{"formula": "Hg3Zn3SSe5", "sg": "P3m1", "case": "+1.2% biaxial strain in the (0001) plane", "xc": "MACE-MPA-0 (machine-learned potential)", "atomic volume [Å³ per atom]": 27.0}
{"formula": "Al3Mo2Cu", "sg": "P4/mmm", "xc": "HSE06", "atomic volume [Å³ per atom]": 14.9}
{"formula": "NiB4", "sg": "R-3m", "case": "-0.8% biaxial strain in the (0001) plane", "xc": "GGA-PBEsol", "atomic volume [Å³ per atom]": 7.1}
{"formula": "Sc8HfP6", "sg": "R-3", "case": "at 1.5 GPa", "xc": "PET-OMAD-S (machine-learned potential)", "atomic volume [Å³ per atom]": 19.5}
{"formula": "Ga3Al3Sb2PAs3", "sg": "Cm", "xc": "r²SCAN", "atomic volume [Å³ per atom]": 24.3}
{"formula": "MnAu5", "sg": "Amm2", "xc": "GGA-PBEsol", "atomic volume [Å³ per atom]": 16.6}
{"formula": "CeV2", "sg": "P6/mmm", "xc": "HSE06", "atomic volume [Å³ per atom]": 18.7}
{"formula": "cubic K2TeBr6", "xc": "r²SCAN", "atomic volume [Å³ per atom]": 34.7, "experimental value": "volume = 34.47 Å³/atom (diffraction)"}